Simulation summary

crystal, symmetry, system, experiment, method, remark, result
ordered Hf0.5Ti0.5Si0.5Ge0.5, Pmm2, -, -, SCAN, doubtful: it includes the strain energy of another functional's geometry, formation energy from the elements -0.5 eV per atom
Ni3Ag3Mn2, P-4m2, -, -, DFT (PBE), -, formation energy from the elements 0.1 eV per atom
TiGe, R-3m, -, -, DFT-LDA, -, average volume per atom 15 Å³/atom
ferroelectric lithium niobate, -, at 3 GPa, -, DFT-LDA, doubtful, electron band mass 1.06 m0
rutile molybdenum dioxide, -, -, volume = 11.02 Å³/atom (diffraction), r2SCAN+D3(BJ), -, average volume per atom 11 Å³/atom
Mg2Co3Ni3C2, P4mm, -, -, PET-OMat-S (machine-learned potential), -, ΘD (elastic) 536.9 K
MgBe2P2, P-3m1, -, "a = 3.65, c = 6.222 Å (Guinier X-ray powder diffraction)", DFT (PBEsol), -, ρ_calc 2.465 g/cm^3; average nearest-neighbour interatomic distance 2.289 Å; length of lattice vector a 3.625 Å; c lattice constant 6.174 Å; mean bond length between the P site and its 4 nearest neighbours 2.201 Å
ordered W0.5Mo0.5S2, -, "isolated sheet, +1% biaxial strain in its plane", -, DFT-LDA, -, computed lowest direct bandgap 1.761 eV
Re2AuLiO8, I-4, -, -, DFT (PBEsol), doubtful, hole effective mass (harmonic mean over directions) 1.970 m0
Hg3SSeTe, P3m1, -, -, Stillinger-Weber (force field), -, bulk modulus B0 51 GPa
Fe4InNaO8, F-43m, -, -, MACE-MPA-0 (machine-learned potential), not the ground state, bulk modulus B0 126 GPa
GeSb2S4, R-3m, -, -, optB86b-vdW, -, DOS within ~0.2 eV of EF 0.428 states/eV per atom
GeSi2O6, C2, +1.5% biaxial strain in the (001) plane, -, GLLB-SC, -, computed lowest direct bandgap 7.955 eV
ScInO3, P3m1, -, -, DFT (PBEsol), -, bulk modulus B0 152 GPa
TaBaO3, Pm-3m, -1% biaxial strain in the (111) plane, -, r2SCAN+rVV10, -, average volume per atom 13 Å³/atom
PtHfSi4, Amm2, -, -, RPBE, doubtful: it includes the strain energy of another functional's geometry, formation energy from the elements -0.2 eV per atom
SnZrS2Se2, C2, -, -, DFT (PBEsol), doubtful: it relaxed to a cell whose proportions differ from the given one's by over 8%, average volume per atom 29 Å³/atom
GeTe, -, sheet, -, revPBE, -, computed lowest direct bandgap 0.927 eV
SnZr3Hf4, Pmm2, -, -, DFT-LDA, -, DOS within ~0.2 eV of EF 0.912 states/eV per atom
NiPtIr2Si4, Pm, -, -, DFT (PBE), -, shortest Ir–X distance (X in the first shell) 2.388 Å; largest Ir–ligand distance in the first coordination shell 2.992 Å
rock-salt tin selenide, Fm-3m, -0.75% biaxial strain in the (001) plane, -, DFT-LDA, -, strain energy 2.153 meV atom⁻¹; average in-plane stress (tensile positive) -1.367 GPa
Ta2Nb2TiWN6, P-6, -, -, PET-OMat-S (machine-learned potential), -, Hill shear modulus 156.0 GPa; E_VRH 395.0 GPa; second-order elastic constant C11 468.8 GPa; second-order elastic constant C12 211.9 GPa; second-order elastic constant C13 149.6 GPa; second-order elastic constant C33 571.3 GPa
Ba3RhVO7, I4mm, -, -, MACE-MPA-0 (machine-learned potential), -, average volume per atom 15 Å³/atom
CuCdCl4, I-4, -, -, MACE-MPA-0 (machine-learned potential), -, average volume per atom 31 Å³/atom
C, Ia-3, -, "C (diamond, Fd-3m): band gap = 5.6 eV", HSE06@PBE, -, computed band gap Eg 3.6 eV
Zn3CdSO3, Pm, "+1.5% biaxial strain in the (001) plane, other dimensions held", -, DFT (PBEsol), without LO-TO splitting, ω_max(Γ) 513 cm^-1
Si3C, R3m, -3% uniaxial strain along [1-100], -, DFT-LDA, -, computed band gap Eg 0.0 eV
orthorhombic SnAg8Se6, -, "+3% biaxial strain in the (001) plane, other dimensions held", -, PET-MAD-S 1.6 (machine-learned potential), -, strain energy 11.04 meV atom⁻¹; average in-plane stress (tensile positive) 2.410 GPa
ordered W0.25Mo0.75STe, Pm, +1.5% biaxial strain in the (001) plane, -, r2SCAN+D3(BJ), -, average volume per atom 22 Å³/atom
TiNaSSe, Pmm2, +3% biaxial strain in the (001) plane, -, PET-OMat-S (machine-learned potential), -, strain energy 5.424 meV atom⁻¹; average in-plane stress (tensile positive) 1.053 GPa
ordered Hg0.5Zn0.5Ga2S4, C2, -, -, PET-OMAD-S (machine-learned potential), -, bulk modulus B0 44 GPa
WSn3S7Se, -, sheet, -, HSE03, -, computed band gap Eg 0.0 eV